Task: estimate the r²SCAN+D3(BJ) result for C$_{10}$Br$_{8}$N$_{2}$ [P2$_{1}$/c] (at 1 GPa).
Answer: volume 19.2 Å³/atom

Task: estimate the PET-MAD-S 1.6+D3(BJ) (machine-learned potential) result for Bi4SSeTe4 [Cm].
Answer: volume 32.2 Å³/atom

Q: What does DFT-LDA give for ScNi2 [Fd-3m] (at 2.5 GPa)?
A: The density of states within about 0.2 eV of the Fermi level is 0.654 states/eV per atom.

Measurements on Ge (γ, tP12, P43212) find a density of 5880 kg/m³ (metastable, decompressed from high pressure). Measurements on unstrained Ge (st12, P43212) find a = 5.93, c = 6.98 Å.
Task: estimate the HSE06 hybrid DFT result for germanium [P4$_{3}$2$_{1}$2] (+0.5% biaxial strain parallel to (001)).
Answer: lattice constant a 5.966 Å, lattice constant c 7.019 Å, density 5.794 g/cm³, mean distance to the nearest neighbour 2.490 Å, shortest distance from Ge to its first shell of neighbours 2.490 Å and longest distance from Ge to its first shell of neighbours 2.513 Å

Task: estimate the HISS result for FePtNi$_{14}$ [Amm2] (-2.25% (100) biaxial strain, out-of-plane dimension fixed).
Answer: theoretical band gap 0.00 eV

Task: estimate the rev-vdW-DF2 result for Ge3SSe3Te2 [P3m1].
Answer: energy of formation -0.09 eV/atom

Task: estimate the DFT-LDA result for ScOI [C2/m] (-3% biaxial strain in the (100) plane, other dimensions held).
Answer: mean electron mass 1.49 m_e

Q: What does DFT (PBEsol) give for Cu6InSn [P-6m2]?
A: The bulk modulus is 128 GPa.

Task: estimate the DFT (PBEsol) result for PtAl$_{5}$ [P$\bar{3}$m1].
Answer: density of states within about 0.2 eV of the Fermi level 0.391 states/eV per atom

Q: What does PET-OMAD-S (machine-learned potential) give for orthorhombic perovskite bismuth indate [Pna2$_{1}$] (uniaxial [010] strain of +1.6%, laterally clamped)?
A: The energy relative to the unstrained cell is 1.925 meV/atom and the uniaxial stress, positive in tension is 2.731 GPa.

Q: What does r2SCAN meta-GGA give for W$_{3}$Si$_{2}$ [P4/mbm] (keeping the Nb$_{3}$Si$_{2}$ lattice)?
A: The mean distance to the nearest neighbour is 2.605 Å and the mean distance from the W site to its first shell of neighbours is 2.636 Å.

Q: What does MN12-L give for strontium metatantalate [P4/mmm]?
A: The median energy of the optical transitions is 7.424 eV.

Q: What does HSE06+D3 give for Ca2Al2Se5 [P-3m1]?
A: The volume is 26.0 Å³/atom.

Q: What does r2SCAN meta-GGA give for CaMg5AlGa [C2/c]?
A: The volume is 23.4 Å³/atom.

Q: What does LAK give for Ga$_{5}$Al$_{2}$Sb$_{7}$ [I$\bar{4}$m2]?
A: The hole mass (harmonic mean over directions) is 0.122 m_e.

Q: What does PET-OMat-S (machine-learned potential) give for YbBiO$_{4}$ [I4$_{1}$/amd]?
A: The volume is 15.5 Å³/atom.

Task: estimate the B1WC result for MgGeAs2 [I-42d] (at 0.5 GPa).
Answer: volume 24.0 Å³/atom

Experimentally, Cu2HgSnSe4 (I-42m) has a band gap of 0.17 eV (stannite, 300 K, direct).
Task: estimate the CAM-B3LYP result for stannite Cu$_{2}$HgSnSe$_{4}$ [I$\bar{4}$2m].
Answer: theoretical band gap 2.59 eV

Q: What does SevenNet-0 (machine-learned potential) give for Sc$_{4}$TaNbCo$_{6}$ [I4/mmm] (remark: without LO-TO splitting)?
A: The top optical phonon is 215 cm-1.

Experiment gives C2H7N3O2 (P-1) at ambient pressure a volume of 7.98 Å³/atom (293 K, diffraction).
Task: estimate the rVV10 result for C$_{2}$H$_{7}$N$_{3}$O$_{2}$ [P$\bar{1}$] (at 1 GPa).
Answer: volume 7.5 Å³/atom

Measurements on PtNi (disordered, Fm-3m) find a saturation moment per atom of 0.25 μB (disordered, vibrating sample magnetometer).
Q: What does BEEF-vdW give for PtNi [R$\bar{3}$m] (AFM, alternating (0001) planes)?
A: The net moment is 0.00 μB/atom.

Task: estimate the AM05 result for hafnium germanate [I$\bar{4}$m2].
Answer: mean electron mass 0.53 m_e

As measured, Si2Te3 (P-31c) has a formation enthalpy of -18.6 kcal/mol (298 K).
Q: What does LAK give for disilicon tritelluride [P$\bar{3}$1m] (remark: doubtful: it includes the strain energy of another functional's geometry)?
A: The energy of formation is 0.14 eV/atom.

Q: What does DFT (PBEsol) give for B$_{6}$NP$_{5}$ [Pmm2]?
A: The Vickers hardness (empirical estimate) is 22.38 GPa, the longitudinal speed of sound in a polycrystal is 11.15 km/s, the transverse speed of sound in a polycrystal is 6.955 km/s and the elastic Debye temperature is 1040 K.

Q: What does WC give for Li$_{8}$SnGeO$_{8}$ [Amm2]?
A: The theoretical smallest direct gap is 3.282 eV.

Q: What does DFT (PBEsol) give for ScIn3AlN5 [Imm2] (remark: doubtful)?
A: The mean electronic relative permittivity is 7.759 and the long-wavelength refractive index (mean over directions) is 2.785.

Q: What does PET-OMat-S (machine-learned potential) give for Ti$_{6}$MnSb$_{2}$ [P$\bar{6}$2m]?
A: The volume is 17.5 Å³/atom.

Q: What does GW (G₀W₀@r²SCAN) give for X2-scandium oxyorthosilicate (+1.5% (001) biaxial strain, out-of-plane dimension fixed)?
A: The theoretical smallest direct gap is 7.081 eV.

Q: What does SevenNet-l3i5 (machine-learned potential) give for BaPbGa$_{4}$O$_{8}$ [Pm] (remark: without LO-TO splitting)?
A: The top optical phonon is 733 cm-1.

Task: estimate the HSE06 hybrid DFT result for Nb$_{4}$InGaC$_{2}$ [P$\bar{6}$m2] (-2.4% biaxial strain parallel to (0001)).
Answer: theoretical band gap 0.00 eV

Experimentally, AgAlSe2 (I-42d) has a volume of 23.83 Å³/atom (diffraction).
Q: What does MACE-MPA-0 (machine-learned potential) give for AgAlSe2 [Ibam] (remark: doubtful: it relaxed to a cell whose proportions differ from the given one's by over 8%)?
A: The volume is 27.2 Å³/atom.

Task: estimate the DFT (PBEsol) result for Sc4AgCu2Zn [R-3m].
Answer: volume 17.6 Å³/atom